Calculated properties

monoclinic O7 Si2 Sr1 Zr1 (C2), +1% biaxial strain in the (001) plane by PBEsol => volume 13 Å³/atom; vs expt.: unstrained O7 Si2 Sr1 Zr1 (P21/c): volume = 13.28 Å³/atom (295 K, diffraction)
tetragonal Li1 Ti3 (P4/mmm) by MACE-MPA-0 (machine-learned potential) => volume 18 Å³/atom
monoclinic Ca1 K2 Te4 Zn2 (C2/m) by MACE-MPA-0 (machine-learned potential) => volume 34 Å³/atom
trigonal S5 Te1 Ti1 V2 (P3m1) by r2SCAN+D3(BJ) => volume 19 Å³/atom
orthorhombic Be1 F1 H1 (I2$_{1}$2$_{1}$2$_{1}$), -1% biaxial strain in the (100) plane by MS1 => volume 11 Å³/atom
rhombohedral C2 Cd1 Ni1 O6 (R$\bar{3}$), +2% biaxial strain in the (0001) plane by r2SCAN+rVV10 => volume 10 Å³/atom
cubic Cd2 Ge1 (Fm$\bar{3}$m) by HSE06 => volume 24 Å³/atom
orthorhombic Si1 Ti1 Zr1 (Fmmm) by PBEsol => volume 17 Å³/atom
trigonal Cu2 Mo1 Ti3 (P$\bar{3}$m1) by EAM (force field) => volume 16 Å³/atom
MgScAuPt (P4mm) by rSCAN => volume 18 Å³/atom
triclinic In2 S5 Sn1 (P1) by HISS => volume 30 Å³/atom
tetragonal Bi2 O2 Se1 (I4/mmm), +1% biaxial strain in the (100) plane by PBEsol => volume 18 Å³/atom; vs expt.: unstrained Bi2 O2 Se1 (I4/mmm): volume = 18.49 Å³/atom (diffraction)
MgZn2As2 (P-3m1) by PBEsol+D3(BJ) => volume 18 Å³/atom
monoclinic Hf3 S4 Se2 (Cm) by r2SCAN+D3(BJ) => volume 23 Å³/atom
trigonal ordered CdSe$_{0.5}$S$_{0.5}$ (P3m1), 2 + 2 superlattice by r2SCAN => volume 27 Å³/atom
monoclinic Pb2 S1 Se2 Sn2 Te1 (Cm), +1% biaxial strain in the (001) plane by PET-OMat-S (machine-learned potential) => volume 30 Å³/atom
monoclinic Ag1 Ga1 Hg2 S1 Se3 (Cm) by PBEsol => volume 26 Å³/atom
trigonal S6 Sr1 Ta2 (P$\bar{3}$1m) by MACE-MPA-0 (machine-learned potential) => volume 25 Å³/atom
InGaP2 (P3m1) by GFN1-xTB (tight binding) => volume 24 Å³/atom
InGa2AlAs4 (Pmm2) by CAM-B3LYP => volume 24 Å³/atom
hexagonal Cu1 Sc1 Si1 (P6$_{3}$/mmc), -1.6% biaxial strain in the (0001) plane by LDA => volume 15 Å³/atom
rhombohedral As2 Na4 Zn1 (R$\bar{3}$m), -1.6% biaxial strain in the (0001) plane by HSE06 => volume 26 Å³/atom
Ag2SiTe3 (C2/c) by r2SCAN => volume 32 Å³/atom
cubic C1 Hf1 Zr3 (Pm$\bar{3}$m) by PET-OMAD-S (machine-learned potential) => volume 19 Å³/atom
hexagonal As1 Sn1 (P6$_{3}$/mmc) by r2SCAN => volume 24 Å³/atom
tetragonal Ca1 Ga1 N1 Si1 (P4/nmm) by MS-PBEl => volume 17 Å³/atom
monoclinic Au5 Ta1 (C2/m) by HSE06 => volume 18 Å³/atom
IrPt3 (P4/mmm) by PET-OMAD-S (machine-learned potential) => volume 15 Å³/atom
B1 PbSe by LDA => volume 27 Å³/atom; vs expt.: volume = 28.45 Å³/atom (120 K, diffraction)
rhombohedral Cd1 Hg2 S5 Zn2 (R3m) by PBEsol => volume 23 Å³/atom
rhombohedral Ge4 Pb3 Si1 (R3m) by PBEsol => volume 27 Å³/atom
monoclinic Al1 Ba1 N3 Si1 (P2$_{1}$) by PBEsol => volume 13 Å³/atom